SrLa2SnO6 [R-3] was studied in LDA, where its mean atomic volume equals 15 Å³/atom.

tetragonal BiOBr [P4/nmm] (-3% biaxial strain in the (001) plane) was studied in HSE06+D3, where its mean atomic volume equals 21 Å³/atom. Measurements on unstrained BiOBr (P4/nmm) find a volume of 20.64 Å³/atom (diffraction).